DFT results

cubic CoCuAl (F-43m, no. 216) was studied in PBE, where its density of states within about 0.2 eV of the Fermi level equals 0.891 states/eV per atom, its mean Fermi velocity equals 2.898 10⁵ m/s, its Drude plasma energy (mean over directions) equals 4.018 eV and its resistivity times mean free path, ρλ (mean over directions) equals 11.06 10⁻¹⁶ Ω m². Within r2SCAN, rhombohedral BiTiO3 (R3m, no. 160) is found to have a formation energy of -2.2 eV per atom. monoclinic Zn3PbSSe2Te (Pm, no. 6) was studied in optB86b-vdW, where its formation energy equals -0.5 eV per atom. Within SevenNet-0+D3(BJ) (machine-learned potential), cubic YGa3N4 (Pm-3m, no. 221) is found to have a volume of 11 Å³ per atom. Within r2SCAN, rhombohedral AsSb (R3m, no. 160) (remark: doubtful) is found to have a density of states within about 0.2 eV of the Fermi level of 0.050 states/eV per atom. tetragonal Ti2CuAl (P4/mmm, no. 123) (on the lattice of Pt2CuAl) was studied in PBE, where its density of states within about 0.2 eV of the Fermi level equals 1.129 states/eV per atom, its mean Fermi velocity equals 2.349 10⁵ m/s, its Drude plasma energy (mean over directions) equals 3.740 eV, its Drude plasma energy (in the basal plane) equals 4.041 eV, its Drude plasma energy (along c) equals 3.050 eV and its resistivity times mean free path, ρλ (mean over directions) equals 10.14 10⁻¹⁶ Ω m². tetragonal Cu2ZnSnSe4 (I-42m, no. 121) (+0.5% biaxial strain in the (100) plane) was studied in PBE, where its lattice constant c equals 11.58 Å, its density equals 5.420 g/cm³, its mean distance to the nearest neighbour equals 2.467 Å, its shortest distance from Zn to its first shell of neighbours equals 2.509 Å, its longest distance from Zn to its first shell of neighbours equals 2.509 Å and its strain normal to the (100) plane equals -0.622 %. When unstrained Cu2ZnSnSe4 (stannite, I-42m) is measured, the density is 5.675 g/cm³ (300 K, X-ray). When unstrained Cu2ZnSnSe4 (I-42m) is measured, a = 5.688, c = 11.338 Å (diffraction). orthorhombic Cs2SnPbBr3Cl3 (Pmmm, no. 47) was studied in PBEsol, where its volume equals 37 Å³ per atom. trigonal In5AlP4As2 (P3m1, no. 156) was studied in r2SCAN, where its volume equals 26 Å³ per atom. Within rSCAN, Mn2S3 (R-3c) (remark: not the ground state) is found to have a calculated band gap of 0.0 eV. Within r2SCAN, cubic Ni20B6Sn3 (Fm-3m, no. 225) is found to have a lattice constant a of 10.59 Å, a density of 8.933 g/cm³, a mean distance to the nearest neighbour of 2.137 Å, a shortest distance from Ni to its first shell of neighbours of 2.071 Å and a longest distance from Ni to its first shell of neighbours of 2.121 Å. Experimentally, it has a = 10.598 Å (diffraction). Within WC, paramelaconite (Cu4O3) (-1.5% biaxial strain in the (001) plane) is found to have a density of states within about 0.4 eV of the Fermi level of 0.504 states/eV per atom and a largest spin moment on one atom of 0.002 μB. In the lab, Cu4O3 (I41/amd) shows an ordered moment of 0.46 μB (for Cu, on Cu²⁺, the only magnetic site, by neutron diffraction, on a natural single crystal). Within LDA, tetragonal LiLaIn6 (P4/mmm, no. 123) is found to have a density of states within about 0.2 eV of the Fermi level of 0.503 states/eV per atom. Within PBEsol, a nanosheet of SnO (+1% biaxial strain in its plane) is found to have an ionization potential of 5.5 eV. monoclinic LaYLu2O6 (Pm, no. 6) (+2% uniaxial strain along [100]) was studied in PBEsol, where its hole mass (harmonic mean over directions) equals 1.056 m_e, its energy relative to the unstrained cell equals 1.982 meV/atom and its uniaxial stress, positive in tension equals 2.512 GPa. Within SCAN, rhombohedral Pd3Ni4 (R3m, no. 160) (no spin) (remark: doubtful) is found to have a density of states within about 0.4 eV of the Fermi level of 1.793 states/eV per atom.